Calculated properties

Within PET-OMat-S (machine-learned potential), anticotunnite Li$_{2}$O (under uniaxial strain of +0.5% in the [010] direction) is found to have a volume of 8 Å³ per atom. When unstrained Li2O (Fm-3m) is measured, the volume is 8.19 Å³/atom (diffraction). Within rev-vdW-DF2, FePt$_{2}$Ni in P4/mmm, #123 (under uniaxial strain of -1.5% in the [001] direction) is found to have a volume of 13 Å³ per atom. Within DFT (PBEsol), K$_{2}$La$_{2}$SSe$_{3}$ in P3m1, #156 is found to have a volume of 31 Å³ per atom. Hf$_{2}$Nb$_{2}$Cu in I4/mmm, #139 was studied in r2SCAN+SOC, where its volume equals 18 Å³ per atom. Ga$_{4}$PAs$_{3}$ in Pm, #6 was studied in r2SCAN meta-GGA, where its volume equals 22 Å³ per atom. Within DFT (PBEsol), Zn$_{2}$InHgAl$_{2}$ in P4mm, #99 is found to have a volume of 19 Å³ per atom. KBaSc$_{2}$O$_{6}$ in P4/mmm, #123 was studied in DFT (PBEsol), where its volume equals 14 Å³ per atom. HfVGe$_{2}$ in Imm2, #44 was studied in PET-OMat-S (machine-learned potential), where its volume equals 18 Å³ per atom. BeZn$_{3}$Se$_{4}$ in Pm, #6 was studied in DFT (PBEsol), where its volume equals 21 Å³ per atom. Within TM, B3Al2As4Sb in R3m is found to have a volume of 18 Å³ per atom. Bi2S2BrI in Pmm2 was studied in SCAN+rVV10, where its volume equals 33 Å³ per atom. Within PET-OMat-S (machine-learned potential), SnGe$_{5}$Si$_{2}$ in Pmm2, #25 is found to have a volume of 24 Å³ per atom.